Compound & Symmetry & Functional & Remark & Heat of formation [eV/atom] & measured \\
\hline
MgZn5S6 & R3, No. 146 & BLYP & - & -1.04 & - \\
TiNbS3Se & P3m1, No. 156 & r2SCAN & doubtful: it includes the strain energy of another functional's geometry & -1.19 & - \\
W2Cr5N7 & P-6m2 & r2SCAN & - & -0.37 & - \\
NbW2MoS8 & P-6m2, No. 187 & PET-OMat-S (machine-learned potential) & doubtful: it includes the strain energy of another functional's geometry & -0.85 & - \\
Hf2CN & R-3m & PET-MAD-S 1.6 (machine-learned potential) & - & -1.60 & - \\
ferroelectric LiTaO3 & R3c, No. 161 & r²SCAN+rVV10 & doubtful: it includes the strain energy of another functional's geometry & -3.02 & formation enthalpy -1416 kJ/mol (rhombohedral, powder, 298 K, oxide melt solution calorimetry with thermochemical cycle) \\
TiTaNb2N4 & R-3m, No. 166 & LDA & doubtful: it includes the strain energy of another functional's geometry & -1.83 & - \\
Ir6PbGe & P-6m2, No. 187 & PBE & - & 0.33 & - \\
Sr2ZrSnO6 & P4/m, No. 83 & LAK & doubtful: it includes the strain energy of another functional's geometry & -3.11 & - \\
Sr6GaN5 & P63/mcm, No. 193 & optB88-vdW & doubtful: it includes the strain energy of another functional's geometry & -1.07 & - \\
Mn2FePtPd4 & Pmm2, No. 25 & MACE-MPA-0 (machine-learned potential) & not the ground state & -0.24 & - \\
TlIn3N4 & P3m1, No. 156 & SevenNet-0 (machine-learned potential) & - & 0.27 & - \\